Formula & Space group & Functional & Remark & Result & experimental value \\
\hline
SnNi$_{3}$ & #59 & r2SCAN meta-GGA & - & mean atomic volume 13 Å³ per atom & SnNi3 (Fm-3m): volume 13.37 Å³/atom (diffraction) \\
Cu$_{2}$Ni & #139 & DFT (PBE) & doubtful & D(E) averaged from about 0.2 eV below to about 0.2 eV above E$_{F}$ 0.622 states/eV per atom & - \\